Simulation summary

HSEsol predicts that AlCuCo2 (Fm-3m) (constrained to the Rh2CuAl lattice) (remark: doubtful; without LO-TO splitting) has a highest optical phonon frequency at Γ of 297 cm⁻¹. HSE gives Pt3ZrMg2 (P4/mmm) (remark: without LO-TO splitting) a highest optical phonon frequency at Γ of 320 cm⁻¹. PET-MAD-S 1.6 (machine-learned potential) gives Ag4SrP2 (R-3m) (remark: without LO-TO splitting) a highest optical phonon frequency at Γ of 239 cm⁻¹. PET-OMat-S (machine-learned potential) predicts that HfRuIrAl (F-43m) (on the lattice of TiRuIrAl) (remark: without LO-TO splitting) has a highest optical phonon frequency at Γ of 325 cm⁻¹. SevenNet-l3i5+D3(BJ) (machine-learned potential) gives CdCaBa2C4O12 (Pm) (remark: without LO-TO splitting) a highest optical phonon frequency at Γ of 1503 cm⁻¹. r²SCAN gives strontium aluminate (SrAl2O4) (C2) (biaxially strained by -0.75% in the (010) plane) (remark: without LO-TO splitting) a highest optical phonon frequency at Γ of 928 cm⁻¹. r²SCAN predicts that rock-salt CdS (Fm-3m) (+1.5% uniaxial strain along [001]) (remark: without LO-TO splitting) has a highest optical phonon frequency at Γ of 148 cm⁻¹. In experiments on CdS (F-43m), the highest zone-centre phonon is 246 cm⁻¹ (film, 4.1 nm, 100 K, in situ resonant Raman). CHGNet 0.3.0 (machine-learned potential) gives MnAlF5 (Immm) (+2.4% biaxial strain in the (100) plane) (remark: without LO-TO splitting) a highest optical phonon frequency at Γ of 616 cm⁻¹. SevenNet-l3i5 (machine-learned potential) gives PtTaSr (P4/nmm) (remark: doubtful: it relaxed to a cell whose proportions differ from the given one's by over 8%; without LO-TO splitting) a highest optical phonon frequency at Γ of 155 cm⁻¹. PET-MAD-S 1.6 (machine-learned potential) gives Ba2PdH4 (I4/mmm) (remark: without LO-TO splitting) a highest optical phonon frequency at Γ of 1651 cm⁻¹. GGA-PBEsol predicts that SnCu2Ag (Ama2) (remark: without LO-TO splitting) has a highest optical phonon frequency at Γ of 201 cm⁻¹. r²SCAN predicts that ordered Sr0.25Ca0.75S (P4/mmm) (uniaxial [110] strain of +1.5%, laterally clamped) (remark: without LO-TO splitting) has a highest optical phonon frequency at Γ of 292 cm⁻¹.